Computed values

Task: estimate the r2SCAN+U result for triclinic Cr₄Si₄O₁₃ (No. 2).
Answer: volume per atom 11 Å³/atom

As measured, Na3YCl6 (P21/c) has a volume of 25.23 Å³/atom (293 K, diffraction).
Q: What does r2SCAN+rVV10 give for monoclinic Na₃YCl₆ (No. 14)?
A: The volume per atom is 24 Å³/atom.

Task: estimate the r2SCAN result for cubic Zr₄Zn₂N (No. 227).
Answer: volume per atom 17 Å³/atom

Task: estimate the r2SCAN result for La2YMg (I4/mmm).
Answer: volume per atom 34 Å³/atom

Task: estimate the r2SCAN result for orthorhombic Y₄Co₃Cu (No. 25).
Answer: volume per atom 21 Å³/atom

Q: What does r2SCAN give for monoclinic YNb₂O₆ (No. 12)?
A: The volume per atom is 14 Å³/atom.

Q: What does r2SCAN give for orthorhombic Ce₅ON₄ (No. 71)?
A: The volume per atom is 16 Å³/atom.

Task: estimate the r2SCAN result for monoclinic CuZrF₆ (No. 12).
Answer: volume per atom 16 Å³/atom

Experiment gives Rb2B12H12 (Fm-3) a volume of 12.28 Å³/atom (diffraction).
Task: estimate the r2SCAN result for Rb2B12H12 (Fm-3).
Answer: volume per atom 12 Å³/atom

Task: estimate the r2SCAN result for monoclinic NaMnFeS₃ (No. 11).
Answer: volume per atom 20 Å³/atom

Q: What does r2SCAN give for orthorhombic ScV₆Ga₆ (No. 71)?
A: The volume per atom is 16 Å³/atom.

Task: estimate the r2SCAN result for trigonal CsNaNpF₆ (No. 163).
Answer: volume per atom 22 Å³/atom

Q: What does r2SCAN+rVV10 give for Rb2ZrTe3 (C2/c)?
A: The volume per atom is 41 Å³/atom.

Task: estimate the r2SCAN result for monoclinic GaTa(PO₄)₂(SO₄) (No. 9).
Answer: volume per atom 14 Å³/atom

Q: What does r2SCAN give for triclinic FeNi₃Pd (No. 2)?
A: The volume per atom is 12 Å³/atom.

Q: What does r2SCAN give for NpSeF (P-6m2)?
A: The volume per atom is 20 Å³/atom.

Task: estimate the r2SCAN+rVV10 result for monoclinic Hg₂Cr₂TiS₆ (No. 12).
Answer: volume per atom 21 Å³/atom

Task: estimate the r2SCAN+rVV10 result for monoclinic Ba₂Sr₂Sb₃ (No. 12).
Answer: volume per atom 41 Å³/atom

Q: What does r2SCAN give for MgPdPt (Pm)?
A: The volume per atom is 15 Å³/atom.

Q: What does r2SCAN give for W3MoAl (C2/m)?
A: The volume per atom is 16 Å³/atom.

Q: What does r2SCAN give for tetragonal YPt₅Al₂ (No. 139)?
A: The volume per atom is 16 Å³/atom.

Q: What does r2SCAN give for Sr2Pd3Sn4Bi (P-4m2)?
A: The volume per atom is 25 Å³/atom.

Task: estimate the r2SCAN+U result for monoclinic Cr₂PaMoO₈ (No. 5).
Answer: volume per atom 11 Å³/atom

Q: What does r2SCAN give for tetragonal WPd₂Ag (No. 123)?
A: The volume per atom is 16 Å³/atom.